{"compound": "Na2LaNpO6", "space_group": "P21/c", "method": "r²SCAN", "principal EFG component V_zz at the Na site [×10²¹ V/m²]": -0.83, "EFG asymmetry (Na)": 0.28, "magnitude of the Na quadrupole coupling constant [MHz]": 2.08, "maximum sodium nuclear quadrupole resonance (NQR) frequency [MHz]": 1.05, "principal EFG component V_zz at the La site [×10²¹ V/m²]": -8.77, "EFG asymmetry (La)": 0.90}
{"compound": "V5Ga2Si", "space_group": "I4/mcm", "method": "r²SCAN", "principal EFG component V_zz at the Ga site [×10²¹ V/m²]": -3.46, "EFG asymmetry (Ga)": 0.02, "magnitude of the Ga quadrupole coupling constant [MHz]": 14.3, "maximum gallium nuclear quadrupole resonance (NQR) frequency [MHz]": 7.16, "principal EFG component V_zz at the Si site [×10²¹ V/m²]": 1.19, "EFG asymmetry (Si)": 0.00}
{"compound": "Ca3Zn2Sb4", "space_group": "C2/m", "method": "r2SCAN+rVV10", "principal EFG component V_zz at the Zn site [×10²¹ V/m²]": 2.01, "EFG asymmetry (Zn)": 0.10, "magnitude of the Zn quadrupole coupling constant [MHz]": 5.93, "maximum zinc nuclear quadrupole resonance (NQR) frequency [MHz]": 1.78}
{"compound": "Fr2GeP2", "space_group": "Ibam", "method": "r2SCAN+rVV10", "principal EFG component V_zz at the Fr site [×10²¹ V/m²]": -15.2, "EFG asymmetry (Fr)": 0.82, "principal EFG component V_zz at the Ge site [×10²¹ V/m²]": -1.74, "EFG asymmetry (Ge)": 0.29, "magnitude of the Ge quadrupole coupling constant [MHz]": 8.26, "maximum germanium nuclear quadrupole resonance (NQR) frequency [MHz]": 1.37}
{"compound": "NaCdZn2F7", "space_group": "Imma", "method": "r²SCAN", "principal EFG component V_zz at the Na site [×10²¹ V/m²]": -0.78, "EFG asymmetry (Na)": 0.23, "magnitude of the Na quadrupole coupling constant [MHz]": 1.97, "maximum sodium nuclear quadrupole resonance (NQR) frequency [MHz]": 0.992, "principal EFG component V_zz at the Cd site [×10²¹ V/m²]": -8.17, "EFG asymmetry (Cd)": 0.43}
{"compound": "Sr3Cu4Al4", "space_group": "I-43m", "method": "r²SCAN", "principal EFG component V_zz at the Sr site [×10²¹ V/m²]": -7.65, "EFG asymmetry (Sr)": 0.00, "magnitude of the Sr quadrupole coupling constant [MHz]": 56.4, "maximum strontium nuclear quadrupole resonance (NQR) frequency [MHz]": 9.40, "principal EFG component V_zz at the Cu site [×10²¹ V/m²]": -1.99, "EFG asymmetry (Cu)": 0.00}
{"compound": "BaIr2PdGa4", "space_group": "R-3m", "method": "r²SCAN", "principal EFG component V_zz at the Ba site [×10²¹ V/m²]": -5.37, "EFG asymmetry (Ba)": 0.00, "magnitude of the Ba quadrupole coupling constant [MHz]": 30.6, "maximum barium nuclear quadrupole resonance (NQR) frequency [MHz]": 15.3, "principal EFG component V_zz at the Pd site [×10²¹ V/m²]": 0.78, "EFG asymmetry (Pd)": 0.00}
{"compound": "NpOSe", "space_group": "P4/nmm", "method": "r²SCAN", "principal EFG component V_zz at the O site [×10²¹ V/m²]": 0.51, "EFG asymmetry (O)": 0.45, "magnitude of the O quadrupole coupling constant [MHz]": 0.317, "maximum oxygen nuclear quadrupole resonance (NQR) frequency [MHz]": 0.092, "principal EFG component V_zz at the Se site [×10²¹ V/m²]": -5.95, "EFG asymmetry (Se)": 0.01}
{"compound": "Cd(OH)Cl", "space_group": "P63mc", "method": "r2SCAN+rVV10", "principal EFG component V_zz at the H site [×10²¹ V/m²]": 4.15, "EFG asymmetry (H)": 0.00, "magnitude of the H quadrupole coupling constant [MHz]": 0.287, "maximum hydrogen nuclear quadrupole resonance (NQR) frequency [MHz]": 0.215, "principal EFG component V_zz at the Cl site [×10²¹ V/m²]": 2.11, "EFG asymmetry (Cl)": 0.00}
{"compound": "Ti2CoPt2CuAl2", "space_group": "P-4m2", "method": "r²SCAN", "principal EFG component V_zz at the Al site [×10²¹ V/m²]": 0.39, "EFG asymmetry (Al)": 0.40, "magnitude of the Al quadrupole coupling constant [MHz]": 1.39, "maximum aluminum nuclear quadrupole resonance (NQR) frequency [MHz]": 0.404}
{"compound": "cryolite-type Na3CuF6", "space_group": "P21/c", "method": "r²SCAN", "principal EFG component V_zz at the Cu site [×10²¹ V/m²]": 0.37, "EFG asymmetry (Cu)": 1, "magnitude of the Cu quadrupole coupling constant [MHz]": 1.95, "maximum copper nuclear quadrupole resonance (NQR) frequency [MHz]": 1.12}
{"compound": "Li2UZrO6", "space_group": "R3", "method": "r²SCAN", "principal EFG component V_zz at the U site [×10²¹ V/m²]": -0.193, "EFG asymmetry (U)": 0.00, "principal EFG component V_zz at the Zr site [×10²¹ V/m²]": -0.45, "EFG asymmetry (Zr)": 0.00, "magnitude of the Zr quadrupole coupling constant [MHz]": 1.93, "maximum zirconium nuclear quadrupole resonance (NQR) frequency [MHz]": 0.578}
{"compound": "LaYMn2Si2C", "space_group": "Cm", "method": "r²SCAN", "principal EFG component V_zz at the La site [×10²¹ V/m²]": -5.19, "EFG asymmetry (La)": 0.94, "magnitude of the La quadrupole coupling constant [MHz]": 25.9, "maximum lanthanum nuclear quadrupole resonance (NQR) frequency [MHz]": 5.01, "principal EFG component V_zz at the Y site [×10²¹ V/m²]": -3.88, "EFG asymmetry (Y)": 0.64}
{"compound": "Tl3Dy3HfS8", "space_group": "R-3m", "method": "r2SCAN+rVV10", "principal EFG component V_zz at the Tl site [×10²¹ V/m²]": -8.99, "EFG asymmetry (Tl)": 0.10, "principal EFG component V_zz at the Hf site [×10²¹ V/m²]": 0.69, "EFG asymmetry (Hf)": 0.00, "magnitude of the Hf quadrupole coupling constant [MHz]": 56.5, "maximum hafnium nuclear quadrupole resonance (NQR) frequency [MHz]": 12.1}
{"compound": "ScZrTi2As2", "space_group": "I4mm", "method": "r²SCAN", "principal EFG component V_zz at the Sc site [×10²¹ V/m²]": -2.42, "EFG asymmetry (Sc)": 0.00, "magnitude of the Sc quadrupole coupling constant [MHz]": 12.9, "maximum scandium nuclear quadrupole resonance (NQR) frequency [MHz]": 2.76, "principal EFG component V_zz at the Zr site [×10²¹ V/m²]": -6.01, "EFG asymmetry (Zr)": 0.02}
{"compound": "Cu2AuSiSe4", "space_group": "I-42m", "method": "r²SCAN", "principal EFG component V_zz at the Se site [×10²¹ V/m²]": 21.0, "EFG asymmetry (Se)": 0.51}
{"compound": "TiRh6Ga", "space_group": "P4/mmm", "method": "r²SCAN", "principal EFG component V_zz at the Ti site [×10²¹ V/m²]": -1.40, "EFG asymmetry (Ti)": 0.00, "magnitude of the Ti quadrupole coupling constant [MHz]": 8.35, "maximum titanium nuclear quadrupole resonance (NQR) frequency [MHz]": 1.79, "principal EFG component V_zz at the Ga site [×10²¹ V/m²]": 0.62, "EFG asymmetry (Ga)": 0.00}
{"compound": "Ga2O3", "space_group": "Pbcn", "method": "r²SCAN", "principal EFG component V_zz at the Ga site [×10²¹ V/m²]": 3.59, "EFG asymmetry (Ga)": 0.83, "magnitude of the Ga quadrupole coupling constant [MHz]": 14.8, "maximum gallium nuclear quadrupole resonance (NQR) frequency [MHz]": 8.23, "experimental value": "Ga2O3 (C2/m): quadrupole coupling 17.4 MHz (for Ga, for ⁶⁹Ga at the four-coordinate site, the larger coupling, by solid-state NMR, on a powder)"}
{"compound": "NbPd6Ga", "space_group": "P4/mmm", "method": "r²SCAN", "principal EFG component V_zz at the Nb site [×10²¹ V/m²]": 1.53, "EFG asymmetry (Nb)": 0.00, "magnitude of the Nb quadrupole coupling constant [MHz]": 11.8, "maximum niobium nuclear quadrupole resonance (NQR) frequency [MHz]": 1.97, "principal EFG component V_zz at the Ga site [×10²¹ V/m²]": 0.28, "EFG asymmetry (Ga)": 0.00}
{"compound": "Y2ZnSi2", "space_group": "C2/m", "method": "r²SCAN", "principal EFG component V_zz at the Zn site [×10²¹ V/m²]": 1.50, "EFG asymmetry (Zn)": 0.18, "magnitude of the Zn quadrupole coupling constant [MHz]": 4.43, "maximum zinc nuclear quadrupole resonance (NQR) frequency [MHz]": 1.32}
{"compound": "Ba5YTe6", "space_group": "C2/m", "method": "r2SCAN+rVV10", "principal EFG component V_zz at the Y site [×10²¹ V/m²]": 0.21, "EFG asymmetry (Y)": 0.99}
{"compound": "LiSr2LaTe4", "space_group": "P2/m", "method": "r2SCAN+rVV10", "principal EFG component V_zz at the Li site [×10²¹ V/m²]": 0.019, "EFG asymmetry (Li)": 0.38, "magnitude of the Li quadrupole coupling constant [MHz]": 0.018, "maximum lithium nuclear quadrupole resonance (NQR) frequency [MHz]": 0.009, "principal EFG component V_zz at the La site [×10²¹ V/m²]": -5.07, "EFG asymmetry (La)": 0.22}
{"compound": "Zr2Zn3Ga3", "space_group": "Pmmm", "method": "r²SCAN", "principal EFG component V_zz at the Zr site [×10²¹ V/m²]": 0.51, "EFG asymmetry (Zr)": 0.93, "magnitude of the Zr quadrupole coupling constant [MHz]": 2.17, "maximum zirconium nuclear quadrupole resonance (NQR) frequency [MHz]": 0.581}
{"compound": "NiSiF6·6H2O", "space_group": "R-3", "method": "r2SCAN+U+rVV10", "principal EFG component V_zz at the O site [×10²¹ V/m²]": -14.3, "EFG asymmetry (O)": 0.71, "magnitude of the O quadrupole coupling constant [MHz]": 8.86, "maximum oxygen nuclear quadrupole resonance (NQR) frequency [MHz]": 2.46, "principal EFG component V_zz at the F site [×10²¹ V/m²]": 10.8, "EFG asymmetry (F)": 0.10}
{"compound": "La6FeNi2", "space_group": "P21/c", "method": "r²SCAN", "principal EFG component V_zz at the Fe site [×10²¹ V/m²]": -3.15, "EFG asymmetry (Fe)": 0.82, "principal EFG component V_zz at the Ni site [×10²¹ V/m²]": -5.16, "EFG asymmetry (Ni)": 0.56, "magnitude of the Ni quadrupole coupling constant [MHz]": 20.2, "maximum nickel nuclear quadrupole resonance (NQR) frequency [MHz]": 10.6}
{"compound": "AgUO2(AsO4)", "space_group": "P-1", "method": "r²SCAN", "principal EFG component V_zz at the Ag site [×10²¹ V/m²]": -4.74, "EFG asymmetry (Ag)": 0.88, "principal EFG component V_zz at the As site [×10²¹ V/m²]": 1.58, "EFG asymmetry (As)": 0.61, "magnitude of the As quadrupole coupling constant [MHz]": 11.9, "maximum arsenic nuclear quadrupole resonance (NQR) frequency [MHz]": 6.32}
{"compound": "Mg4CoZn", "space_group": "I4/mcm", "method": "r²SCAN", "principal EFG component V_zz at the Mg site [×10²¹ V/m²]": 1.67, "EFG asymmetry (Mg)": 0.88, "magnitude of the Mg quadrupole coupling constant [MHz]": 8.05, "maximum magnesium nuclear quadrupole resonance (NQR) frequency [MHz]": 2.17, "principal EFG component V_zz at the Co site [×10²¹ V/m²]": -2.44, "EFG asymmetry (Co)": 0.00}
{"compound": "TaRu2Rh", "space_group": "P4/mmm", "method": "r²SCAN", "principal EFG component V_zz at the Ta site [×10²¹ V/m²]": -1.48, "EFG asymmetry (Ta)": 0.00, "magnitude of the Ta quadrupole coupling constant [MHz]": 113, "maximum tantalum nuclear quadrupole resonance (NQR) frequency [MHz]": 24.3, "principal EFG component V_zz at the Ru site [×10²¹ V/m²]": -1.34, "EFG asymmetry (Ru)": 0.23}
{"compound": "AgTi4Se8", "space_group": "R-3m", "method": "r²SCAN", "principal EFG component V_zz at the Ag site [×10²¹ V/m²]": -1.89, "EFG asymmetry (Ag)": 0.00}
{"compound": "WICl3", "space_group": "C2/m", "method": "r2SCAN+U+rVV10", "principal EFG component V_zz at the W site [×10²¹ V/m²]": 31.9, "EFG asymmetry (W)": 0.64, "principal EFG component V_zz at the I site [×10²¹ V/m²]": -54.6, "EFG asymmetry (I)": 0.30, "magnitude of the I quadrupole coupling constant [MHz]": 908, "maximum iodine nuclear quadrupole resonance (NQR) frequency [MHz]": 268}
{"compound": "Sr6InRu2O12", "space_group": "C2/m", "method": "r²SCAN", "principal EFG component V_zz at the In site [×10²¹ V/m²]": -10.7, "EFG asymmetry (In)": 0.06, "magnitude of the In quadrupole coupling constant [MHz]": 200, "maximum indium nuclear quadrupole resonance (NQR) frequency [MHz]": 33.3, "principal EFG component V_zz at the Ru site [×10²¹ V/m²]": 4.74, "EFG asymmetry (Ru)": 0.54}
{"compound": "Ba3MgAg2", "space_group": "P4/mmm", "method": "r²SCAN", "principal EFG component V_zz at the Mg site [×10²¹ V/m²]": -0.23, "EFG asymmetry (Mg)": 0.00, "magnitude of the Mg quadrupole coupling constant [MHz]": 1.09, "maximum magnesium nuclear quadrupole resonance (NQR) frequency [MHz]": 0.327, "principal EFG component V_zz at the Ag site [×10²¹ V/m²]": -0.88, "EFG asymmetry (Ag)": 0.00}